MoSi2-type Hf2Cu (I4/mmm) | DFT-r2SCAN | V/N: 18.5 Å3/atom; vs experimental value: volume = 18.64 Å³/atom (diffraction)
LaNi2P2 (I4/mmm) | DFT-PBEsol | V/N: 14.9 Å3/atom; vs experimental value: volume = 15.47 Å³/atom (diffraction)
CdHgSe2 (P3m1) | PET-OMAD-S (machine-learned potential) | V/N: 28.5 Å3/atom
HfMoWC2 (R3m) | DFT-PBEsol | V/N: 12.4 Å3/atom
xenotime-type LuPO4, external pressure of 12 GPa | DFT-PBEsol | V/N: 10.7 Å3/atom; vs experimental value: LuPO4 (I41/amd) at ambient pressure: volume = 11.45 Å³/atom (diffraction)
BaZn2Si2 (I4/mmm) | DFT (LDA) | V/N: 19.2 Å3/atom
6H-SiC (P63mc), +1.6% biaxial strain in the (11-20) plane | GFN1-xTB (tight binding) | V/N: 11.6 Å3/atom; vs experimental value: unstrained SiC (6-layer polytype, P63mc): volume = 10.36 Å³/atom (diffraction)
AlB2-type ZrB2, external pressure of 10 GPa | DFT-PBEsol | V/N: 9.7 Å3/atom; vs experimental value: ZrB2 (P6/mmm) at ambient pressure: volume = 10.18 Å³/atom (diffraction)
β-brass (CuZn) (Pm-3m), at 8 GPa | DFT-PBEsol | V/N: 11.7 Å3/atom; vs experimental value: CuZn (Pm-3m) at ambient pressure: volume = 12.77 Å³/atom (diffraction)
hcp Sc (P63/mmc) | DFT-PBE | V/N: 24.7 Å3/atom; vs experimental value: volume = 25.00 Å³/atom (diffraction)
antifluorite Na2Se, ε_[001] = -3%, uniaxial | DFT (LDA) | V/N: 24.1 Å3/atom; vs experimental value: unstrained Na2Se (Fm-3m): volume = 26.31 Å³/atom (diffraction)
NaNCSe (R3m) | PET-MAD-S 1.6 (machine-learned potential) | V/N: 21.8 Å3/atom
CdZnSSe (P3m1) | Stillinger-Weber (force field) | V/N: 23.6 Å3/atom
NbW2 (I4/mmm) | DFT (LDA) | V/N: 15.8 Å3/atom
TaVC (P3m1) | DFT-r2SCAN | V/N: 12.4 Å3/atom
Ru2Al3 (I4/mmm) | DFT-PBE | V/N: 13.9 Å3/atom
CaCd2As2 (P-3m1) | DFT-PBEsol | V/N: 23.6 Å3/atom; vs experimental value: volume = 23.99 Å³/atom (diffraction)
greenockite (CdS), biaxial ε∥ = +1%, (0001) plane | MS2 | V/N: 25.7 Å3/atom; vs experimental value: unstrained CdS (P63mc): volume = 25.12 Å³/atom (diffraction)
Ga2PN (P3m1) | PET-OMAD-S (machine-learned potential) | V/N: 15.5 Å3/atom
VZr2N3 (I4/mmm) | MACE-MPA-0 (machine-learned potential) (remark: not the ground state) | V/N: 11.4 Å3/atom
CrW (Pm-3m) | PET-OMAD-S (machine-learned potential) | V/N: 13.5 Å3/atom
B1 YN | PET-OMAD-S (machine-learned potential) | V/N: 14.3 Å3/atom; vs experimental value: volume = 14.50 Å³/atom (diffraction)
fcc Ti | LAK | V/N: 18.3 Å3/atom; vs experimental value: Ti (P63/mmc): volume = 17.64 Å³/atom (diffraction)
Co2HfSi2 (I4/mmm) | rev-vdW-DF2 | V/N: 13.2 Å3/atom
K4ZnAs2 (R-3m), external pressure of 0.5 GPa | SevenNet-0 (machine-learned potential) | V/N: 36.0 Å3/atom; vs experimental value: K4ZnAs2 (R-3m) at ambient pressure: volume = 36.67 Å³/atom (293 K, diffraction)
wurtzite GaN (P63mc), biaxial ε∥ = -0.75%, (0001) plane | Stillinger-Weber (force field) | V/N: 11.4 Å3/atom; vs experimental value: unstrained GaN (P63mc): volume = 11.52 Å³/atom (diffraction)
C (Fd-3m), +1.6% biaxial strain in the (001) plane | WC | V/N: 5.9 Å3/atom; vs experimental value: unstrained C (Fd-3m): volume = 5.67 Å³/atom (293 K, diffraction)
rock-salt TaC (Fm-3m), +3.6% uniaxial strain along [001] | MACE-MPA-0 (machine-learned potential) | V/N: 11.4 Å3/atom; vs experimental value: unstrained TaC (Fm-3m): volume = 11.04 Å³/atom (diffraction)
rock-salt NbC (Fm-3m) | DFT-PBE | V/N: 11.3 Å3/atom; vs experimental value: volume = 11.16 Å³/atom (diffraction)
rock-salt CsCl | DFT-PBE | V/N: 45.2 Å3/atom; vs experimental value: volume = 43.24 Å³/atom (diffraction)
Li2O (Fm-3m), at 3 GPa | rigid-ion Morse (force field) | V/N: 8.1 Å3/atom; vs experimental value: Li2O (Fm-3m) at ambient pressure: volume = 8.18 Å³/atom (diffraction)
rhombohedral Al4C3, external pressure of 15 GPa | DFT-PBE | V/N: 10.8 Å3/atom; vs experimental value: Al4C3 (R-3m) at ambient pressure: volume = 11.42 Å³/atom (diffraction)